Crystal  Space group  Case  Functional  Remark  Result  measured
(11-20)-oriented rhombohedral CaMgAu4In2 surface  R-3m, No. 166  9.5 Å film  r2SCAN  -  mean distance to the closest neighbouring atom 2.842 Å; geometric slab thickness excluding atomic radii 7.514 Å; minimum nearest-neighbour distance 2.707 Å  -
hexagonal NbMoAlC  P6_3mc, No. 186  neutral aluminum-on-niobium antisite defect, 32-atom cell  PBEsol  -  electronic density of states near the Fermi level (within about 0.4 eV) 0.433 states/eV per atom  -
CoNi4Cu3  P3m1  Ag substituting for Cu (next to 3 Co and 9 Cu), 16.7% Ag  PBEsol  -  a-axis lattice constant 2.504 Å; cell length c 16.41 Å; mean dopant–neighbour distance over the 12 closest atoms 2.631 Å; relative change in volume per atom 3.803 %  -
(110)-oriented tetragonal Mg2SeTe surface  P4/mmm, No. 123  11.4 Å film  LDA  -  VBM depth below vacuum 5.4 eV  -
Sn7GeO8  P4mm  Al substituting for Sn (site 3 of 5), 1 in 14  LDA  -  calculated max. energy gap near EF 0.476 eV; calculated energy gap between occupied and unoccupied states 0.000 eV  -
hexagonal Y6FeIn2  P-62m, No. 189  neutral indium-site vacancy, 27-atom cell, from the pure elements  r2SCAN  doubtful: it includes the strain energy of another functional's geometry  E_f 3.1 eV  -
cubic K2NaRhF6  Fm-3m, No. 225  -  PBEsol  -  V/N 15 A^3/atom  volume = 14.62 Å³/atom (diffraction)
monoclinic SrZnCl4  C2/c, No. 15  indium on the zinc site, 1 in 4  r2SCAN  -  calculated max. energy gap near EF 2.658 eV; calculated energy gap between occupied and unoccupied states 0.599 eV  -
(010)-oriented triclinic V3W3Mo surface  P-1, No. 2  12.6 Å film  HSE06  -  electronic density of states near the Fermi level (within about 0.2 eV) 0.585 states/eV per atom  -
orthorhombic LuAlSi  Cmcm, No. 63  -  PBEsol  -  electronic density of states near the Fermi level (within about 0.4 eV) 0.297 states/eV per atom  -
hexagonal HfZr3N4  P-6m2, No. 187  lead on the hafnium site, 1 in 4  r2SCAN+SOC  -  electronic density of states near the Fermi level (within about 0.4 eV) 0.264 states/eV per atom  -
trigonal RuRh7Pt4  P-3m1, No. 164  gold on the rhodium site (site 4 of 4), 3.57% Au  HSE06  -  electronic density of states near the Fermi level (within about 0.4 eV) 1.012 states/eV per atom  -
tetragonal ScMnAsO  P4/nmm, No. 129  neutral oxygen-site vacancy, 32-atom cell  r2SCAN  doubtful  M_tot per cell 28.84 Bohr magnetons  -
Ta4W5  I4/mmm  -  EAM (force field)  -  elastic stiffness coefficient c44 122.6 GPa; ν (Hill average) 0.312; polycrystalline longitudinal sound velocity 4.665 km/s; transverse wave speed cT in a polycrystalline solid 2.440 km/s; θD from elastic constants 318.1 K  -
zinc-blende ScN  F-43m  -  HSE06  -  a-axis lattice constant 4.874 Å; theoretical density 3.383 g/cm^3; mean distance to the closest neighbouring atom 2.110 Å; average distance d_avg from Sc to the 4 nearest atoms 2.110 Å  ScN (phase not stated): density = 4.21 g/cm³ (theoretical density, cubic)
tetragonal NbWCr2  P4/mmm, No. 123  neutral chromium-site vacancy, 32-atom cell  PBEsol  -  electronic density of states near the Fermi level (within about 0.4 eV) 0.732 states/eV per atom  -